{"compound": "NaCl-type calcium monoselenide (100) surface", "method": "r2SCAN+rVV10", "electron affinity (semilocal DFT) [eV]": 2.48, "semilocal ionisation potential IP = E_vac − E_V [eV]": 4.93, "experiment": "CaSe (Fm-3m): electron affinity = 2.32 eV (temperature dependence of conductivity and thermionic emission)"}
{"compound": "thortveitite-type Ca2As2O7", "space_group": "C2/m", "system": "(110) surface", "method": "r2SCAN meta-GGA", "electron affinity (semilocal DFT) [eV]": 2.38, "semilocal ionisation potential IP = E_vac − E_V [eV]": 6.85}
{"compound": "Mo1 O6 Sr3 (213̄4) surface", "space_group": "R3̄, rhombohedral", "method": "r2SCAN+rVV10", "remark": "about 0.5 eV less on a face of like energy", "electron affinity (semilocal DFT) [eV]": 2.14, "semilocal ionisation potential IP = E_vac − E_V [eV]": 5.04}
{"compound": "ordered LaI₁.₅Cl₁.₅ (101̄0) surface", "space_group": "P6̄, hexagonal", "method": "r2SCAN+rVV10", "electron affinity (semilocal DFT) [eV]": 3.94, "semilocal ionisation potential IP = E_vac − E_V [eV]": 7.05}